DFT results

| Formula | Symmetry | Case | Functional | Remark | Result | measured |
|---|---|---|---|---|---|---|
| Co2P2O7 | P21/c, No. 14 | (010) surface plane, 14.5 Å film | r2SCAN meta-GGA | not the ground state | E_surf 0.7 J m⁻² | - |
| IrSiTe | P21/c | (010) surface, 9.4 Å film | r2SCAN meta-GGA | - | calculated direct gap Eg,dir 0.277 eV | - |
| Ca3GaO | Pm-3m | In substituting for Ga, 1 in 8 | SevenNet-l3i5 (machine-learned potential) | - | substitution energy -0.1 eV | - |
| CaPdAu | C2/m | Cd substituting for Au, 1 in 12 | r2SCAN meta-GGA | - | a 9.560 Å; b 5.535 Å; c 5.576 Å; doped-site bond distance d_avg, averaged over the 6 nearest neighbours 2.742 Å; ΔV_atom/V_atom 0.592 % | - |
| Sc3TiIr4 | P4/mmm, No. 123 | (110) surface plane, 8.7 Å film | r2SCAN meta-GGA | - | E_surf 2.0 J m⁻² | - |
| ordered CaS0.8Se0.2 | C2/m, No. 12 | (010) surface plane, 4.0 Å film | HSE06 hybrid DFT | - | calculated band gap Eg 3.6 eV | - |
| Pd2Au3CuSn6 | P-3m1, No. 164 | (10-10) surface plane, 7.2 Å film | HSE06 hybrid DFT | - | density of states N(E) averaged over approximately EF ± 0.2 eV 0.392 states/eV per atom | - |
| CaCuIn | P-62m | - | PET-OMat-S (machine-learned potential) | - | V/N 22 A^3/atom | - |
| Mo2RuTe4 | P-1, No. 2 | (001) surface plane, 14.1 Å film | DFT (PBEsol) | - | ionization energy 4.7 eV | - |
| PdCuSn | I4/mmm, No. 139 | (001) surface plane, 20.3 Å film | DFT (PBEsol) | - | calculated band gap Eg 0.0 eV | - |
| PbSn2Se2Te | P3m1, No. 156 | (11-20) surface plane, 8.6 Å film | MS-B86bl | doubtful: it includes the strain energy of another functional's geometry | E_surf 0.2 J m⁻² | - |
| UNi2P2 | I4/mmm, No. 139 | - | r2SCAN meta-GGA | - | density of states N(E) averaged over approximately EF ± 0.2 eV 0.734 states/eV per atom; degree of spin polarisation around EF 43.17 %; maximum spin magnetic moment on a single atom 2.271 μB | - |
| HfTiMoPd | P4mm, No. 99 | neutral hafnium on the palladium site (Hf_{Pd}), 32-atom cell | r2SCAN meta-GGA | - | density of states N(E) averaged over approximately EF ± 0.4 eV 0.702 states/eV per atom | - |
| Sr2OTe | Cmcm | Sb substituting for Te, 1 in 8 | DFT (PBEsol) | doubtful: the moment doesn't fit the electron count, so bands are partly filled on this k-mesh | M_tot per cell 0.834 μB; maximum spin magnetic moment on a single atom 0.389 μB | - |
| Ti3NbMoAl3 | P4mm, No. 99 | germanium on the aluminum site (Ge_{Al}) (next to 4 Al, 4 Nb and 4 Ti), 1 in 12 | optB88-vdW | doubtful: it includes the strain energy of another functional's geometry | substitution energy -0.5 eV | - |
| Nb2Ir2In | P4/mbm, No. 127 | (100) surface plane, 11.5 Å film | r2SCAN meta-GGA | - | average nearest-neighbor distance 2.711 Å; extent of the slab's atomic coordinates along the surface normal 9.767 Å; minimum nearest-neighbour distance 2.625 Å | - |
| ordered Zr0.5Ti0.5Au3 | C2/m, No. 12 | hafnium on the zirconium site (Hf_{Zr}), 1 in 4 | DFT-LDA | doubtful: it includes the strain energy of another functional's geometry | substitution energy 0.0 eV | - |
| BaAg2HfSe4 | I222 | (100) surface, 10.0 Å film | SCAN | - | calculated band gap Eg 1.0 eV | - |
| Ba3AuGa | Fmmm, No. 69 | neutral barium vacancy (V_{Ba}) (4-fold site), 30-atom cell, from the pure elements | r2SCAN+SOC | - | energy of formation 1.1 eV | - |
| KNa2Au3P2 | R-3m, No. 166 | germanium on the phosphorus site (Ge_{P}), 1 in 16 | PET-OMat-S (machine-learned potential) | - | substitution energy 1.0 eV | - |
| rutile (TiO2) | - | tin on the titanium site (Sn_{Ti}), 1 in 8 | SOGGA | - | calculated maximum gap around the Fermi energy 1.859 eV; calculated electronic gap between occupied and empty levels 1.859 eV | undoped TiO2 (rutile, P42/mnm): band gap 3.05 eV |
| Co4Ni3Pt3 | Cmmm | - | EAM (force field) | - | isotropic aggregate VS 2.030 km s⁻¹; Debye temperature from elastic constants 298.2 K | - |
| ZrGeO4 | I41/amd | (110) surface, 9.5 Å film | r2SCAN+rVV10 | - | calculated band gap Eg 4.3 eV | - |
| Ti2SnPtS8 | P3m1, No. 156 | neutral tin on the sulfur site (Sn_{S}) (site 5 of 8), 36-atom cell | rev-vdW-DF2 | - | M_tot per cell 0.058 μB; maximum spin magnetic moment on a single atom 0.010 μB | - |